Simulation summary

At the r2SCAN meta-GGA level, monoclinic NbLiK2O4 (Pc, No. 7) shows an atomic volume of 16.8 A^3/atom.
At the GGA-PBE level, rhombohedral HoRbSe2 (R-3m, No. 166) shows an atomic volume of 30.8 A^3/atom. When HoRbSe2 (R-3m) is measured, the volume is 29.92 Å³/atom (273 K, diffraction).
According to r2SCAN meta-GGA, tetragonal HfF4 (I4/mmm, No. 139) has an atomic volume of 13.1 A^3/atom. Experimentally, HfF4 (C2/c) has a volume of 11.89 Å³/atom (diffraction).
According to HSE06 hybrid DFT, K3Ac2Ta3O12 (R3) has an atomic volume of 14.9 A^3/atom.